1. HfSi₂N₄ (R3m), -3% biaxial strain parallel to (112̄0): MACE-MPA-0 (machine-learned potential) V/N 10 A^3/atom
2. Ga₇P₅As₂ (R3m), -1.5% biaxial strain parallel to (101̄0): DFT-PBE E_strained − E_unstrained 5.201 meV atom⁻¹, half-trace of the in-plane stress tensor (compression negative) -2.479 GPa
3. Sr₂AgGaO₄ (P4/mmm), strained +1.5% in shear between [110] and [001]: DFT-r2SCAN theoretical smallest valence-to-conduction band gap at the same k-point 2.177 eV
4. SnSiC2 (P3m1), +1.2% biaxial strain in the (0001) plane: RPBE directionally averaged hole effective mass (harmonic mean) 0.441 mₑ
5. ordered Hg₀.₅Zn₀.₅Se (R3m), under biaxial strain of +2% in the (0001) plane, other dimensions fixed: DFT-PBEsol (remark: without LO-TO splitting) ω_max(Γ) 201 cm^-1
6. V₂Co₃Cu₃ (C2/m): PET-OMat-S (machine-learned potential) modulus of rigidity (Hill average) 77.92 GPa, Hill Young's modulus E_H 204.9 GPa, ν_H 0.315, isotropic aggregate V_P 5.844 km/s, shear sound speed (polycrystalline) 3.037 km/s, θ_D from the mean sound velocity 447.9 K
7. La4HfZr2O12 (R-3), +2% uniaxial strain along [11-20], other dimensions held: DFT-PBEsol mean nearest-neighbour distance 2.142 Å, min. O–1NN distance 2.052 Å, longest center-to-vertex distance in the O coordination polyhedron 2.457 Å
8. Ge5SnN8 (F-43m): DFT-PBE theoretical band gap E_g 1.4 eV
9. Ge₅Si₇ (Cm), +1% biaxial strain parallel to (001): DFT-PBEsol conduction-band effective mass 0.27 mₑ
10. CdHg₂S₃ (C222): MACE-MPA-0 (machine-learned potential) (remark: without LO-TO splitting) ω_max(Γ) 253 cm^-1
11. Ge₄S₂SeTe (Pm), Pm ordering, 67% unlike pairs: rev-vdW-DF2 V/N 23 A^3/atom
12. TaNb₂C₃ (Immm), -1% biaxial strain parallel to (001): DFT-r2SCAN (remark: without LO-TO splitting) ω_max(Γ) 634 cm^-1
13. rhombohedral Sb (R-3m): DFT (LDA) V/N 30 A^3/atom; vs measured: volume 29.96 Å³/atom (4 K, diffraction)
14. lautite (CuAsS) (Pnma), -0.5% biaxial strain parallel to (010): DFT-r2SCAN V/N 19 A^3/atom; vs measured: unstrained CuAsS (Pnma): volume 19.35 Å³/atom (298 K, diffraction)
15. ZrTiNbN3 (I4mm), +1% biaxial strain in the (001) plane: DFT-PBE average DOS within approximately ±0.2 eV of the Fermi level 0.450 states/eV per atom, E_strained − E_unstrained 4.043 meV atom⁻¹, half-trace of the in-plane stress tensor (compression negative) 5.997 GPa
16. Sn2Ge3Si3 (Cm), -2% uniaxial strain along [100]: DFT-PBEsol longest center-to-vertex distance in the Ge coordination polyhedron 2.621 Å, strain averaged over the two transverse directions 0.399 %